Compound & Symmetry & System & Functional & Remark & Magnetic moment per atom [μB/atom] & measured \\
\hline
HfO8Ti2W & P-4m2, #115 & +1% biaxial strain in the (110) plane & DFT-PBE & - & 0.11 & - \\
Mn3GaN (manganese gallium nitride) & Pm-3m, #221 & spins ferromagnetic & DFT (LDA) & - & 0.58 & - \\
Fe5Y & P6/mmm, #191 & - & DFT-r2SCAN & - & 1.89 & - \\
CrO2Pd & C2/m, #12 & +3% uniaxial strain along [010] & HSE03 & - & 0.00 & - \\
Hg2Mn3O5 & I4/mmm, #139 & - & DFT-PBEsol & - & 1.08 & - \\
Fe3Pb4Ru & R3, #146 & on the lattice of RuFe3Sn4 & DFT-PBEsol & doubtful & 0.62 & - \\
rhombohedral bismuth ferrite & - & - & DFT-PBEsol & not the ground state & 0.64 & BiFeO3 (perovskite): saturation moment per atom 0.01 μB (in a saturating field, 5 K, weak ferromagnetism of canted antiferromagnet, epitaxial film, SQUID magnetometry) \\
CoGa3MgO7 & Cmme, #67 & - & PBE+U & - & 0.00 & - \\
Fe3NRh & Pm-3m, #221 & - & DFT (LDA) & - & 1.24 & saturation moment per atom 1.66 μB (powder, saturation magnetisation) \\
O8Ti3V & C222, #21 & -3% uniaxial strain along [100] & DFT-r2SCAN & - & 0.08 & - \\
CrF5Tl & Pmn21, #31 & - & PBE+U & - & 0.00 & - \\
MnAg & Pm-3m & on the lattice of CdAg & RPBE & - & 2.17 & - \\
fcc cobalt & - & - & DFT-PBE & - & 1.60 & saturation moment per atom 1.7 μB (fcc, approximate value) \\
ZnMn2O4 (zinc manganite) & I41/a, #88 & - & DFT-PBEsol & not the ground state & 1.14 & - \\
L11 CoPt & - & spins alternating (10-11) planes & DFT-PBE & - & 0.00 & CoPt (CuAu type, P4/mmm): saturation moment per atom 1 μB (0 K, ordered state) \\
Al2EuSi2 & P-3m1, #164 & - & DFT (LDA) & - & 1.39 & saturation moment per atom 1.4 μB (single crystal, in a saturating field, 2 K, SQUID magnetisation) \\
CrF6Nb & I4/mmm, #139 & +4.5% biaxial strain in the (001) plane, other dimensions held & DFT-r2SCAN & - & 0.38 & - \\
CaCu5-type Co5La & - & - & DFT-PBE & - & 1.12 & saturation moment per atom 1.41 μB (4.2 K, magnetization) \\
AlCoLa2O6 & P4/mmm, #123 & - & DFT-PBE & - & 0.11 & - \\
CoMnNi6 & R-3m, #166 & - & DFT-PBEsol & - & 1.00 & - \\
Sr2LaRuO6 & R-3 & +3% biaxial strain in the (11-20) plane & DFT-PBE & - & 0.30 & - \\
TiNiIn & Amm2 & - & DFT-PBE & - & 0.20 & - \\
GdScTe2 & R-3m, #166 & - & DFT-PBE & - & 1.68 & - \\
O6RuSr2Zr & I4/m, #87 & - & DFT (LDA) & - & 0.20 & - \\
Hf2O8VW & Cmmm, #65 & +1% biaxial strain in the (100) plane & DFT-r2SCAN & - & 0.25 & - \\
Sr2FeAl3O8 & P21 & - & PBE+U & - & 0.36 & - \\
FeHfO6Sr2 & P4/mmm, #123 & on the lattice of Sr2RuFeO6 & DFT-PBEsol & doubtful & 0.27 & - \\
K3NiO7Si2 & P63/mmc, #194 & - & PBE+U & - & 0.23 & - \\
O3TiV & R3c, #161 & - & DFT-PBE & - & 0.00 & - \\
Mn2P2Pb & P63/mmc, #194 & - & rev-vdW-DF2 & - & 0.86 & - \\
Li2MgMnPd4 & R-3m & -3.6% biaxial strain in the (0001) plane & DFT-PBE & - & 0.56 & - \\
Fe2PdPt & Cmcm, #63 & - & DFT-PBE & - & 1.66 & - \\